Computed values

eta-Sn4Au (Ccce) (strained +1.8% in shear between [001] and [100]) was studied in revTPSS, where its computed band gap equals 0.0 eV.
orthorhombic PdFe3Ir3 (Cmcm) (at 6 GPa) was studied in PET-OMat-S (machine-learned potential), where its volume equals 13 Å³/atom.
Within DFT (LDA), hexagonal Ti3C2Si (P63/mmc) (under biaxial strain of +3% in the (10-10) plane) is found to have a density of states within about 0.4 eV of the Fermi level of 0.335 states/eV per atom.
Within hybrid DFT (HSE06), hexagonal IrNbSi (P-62m) is found to have a density of states within about 0.2 eV of the Fermi level of 0.463 states/eV per atom.
As measured, unstrained C8H10N2O6 (P1) has a volume of 9.63 Å³/atom (293 K, diffraction). Within r²SCAN+D3(BJ), triclinic C8H10N2O6 (P1) (+1.2% axial strain in the [100] direction) is found to have a volume of 9 Å³/atom.
Within PET-OMAD-S (machine-learned potential), tetragonal GaNbZr (I4/mmm) (+1% axial strain in the [110] direction) is found to have a volume of 19 Å³/atom.
Within PBEsol+D3(BJ), monoclinic ordered In0.6Ga0.4As (C2) (under biaxial strain of +1.2% in the (100) plane) is found to have a computed band gap of 0.0 eV.
hexagonal Al3Pd2Y (P6/mmm) was studied in PET-OMAD-S (machine-learned potential) (remark: without LO-TO splitting), where its highest zone-center phonon equals 450 cm-1.
Within MS0, NiAs-type scandium monotelluride (P63/mmc) is found to have a density of states within about 0.2 eV of the Fermi level of 0.719 states/eV per atom.
Within hybrid DFT (HSE06), Pb5STe4 (R-3m) (+0.75% biaxial strain in the (11-20) plane) is found to have a computed smallest direct gap of 1.099 eV.
tetragonal SnHf2 (I4/mcm) was studied in DFT (r2SCAN) (remark: doubtful), where its density of states within about 0.2 eV of the Fermi level equals 0.309 states/eV per atom.
As4TeO7 (P-1) was studied in rev-vdW-DF2, where its electron effective mass equals 2.02 m_e.
As measured, WO2 (P21/c) has a volume of 11.09 Å³/atom (diffraction). Within DFT (LDA), rutile WO2 (P42/mnm) is found to have a volume of 11 Å³/atom.
monoclinic AgK2AsSeS3 (Cm) was studied in DFT-PBEsol, where its formation energy equals -0.5 eV/atom.
Within TM, Co6N (P-31m) (remark: doubtful: it includes the strain energy of another functional's geometry) is found to have a formation energy of 0.1 eV/atom.
Within EAM (force field), cubic AuFe4Ta (F-43m) is found to have a volume of 13 Å³/atom.
MgTiF6 (R-3) was studied in SevenNet-l3i5 (machine-learned potential) (remark: doubtful), where its volume equals 15 Å³/atom.
Within MACE-MPA-0 (machine-learned potential), Mg2Al2MnS6 (C2/m) is found to have a volume of 18 Å³/atom.
rhombohedral MoNiF6 (R-3) was studied in evGW@r²SCAN, where its computed band gap equals 4.4 eV.
Within DFT (r2SCAN), tetragonal PtIrSr2Si2 (P-4m2) (strained +1.8% in shear between [100] and [001]) is found to have a density of states within about 0.2 eV of the Fermi level of 0.298 states/eV per atom, an energy relative to the unstrained cell of 0.548 meV/atom and a shear stress of 0.411 GPa.
Within PET-OMat-S (machine-learned potential), trigonal Cd6K3Rb3AsP5 (P31m) is found to have a formation energy of -0.4 eV/atom.
NiCoAl4 (P3m1) was studied in DFT (r2SCAN), where its formation energy equals -0.2 eV/atom.
trigonal AlB5N6 (P3m1) (at 3 GPa) was studied in PBE0@PBE, where its computed smallest direct gap equals 6.790 eV.
Within r²SCAN+D3(BJ), trigonal ZrNb2SeTe5 (P3m1) is found to have a density of states within about 0.2 eV of the Fermi level of 0.609 states/eV per atom.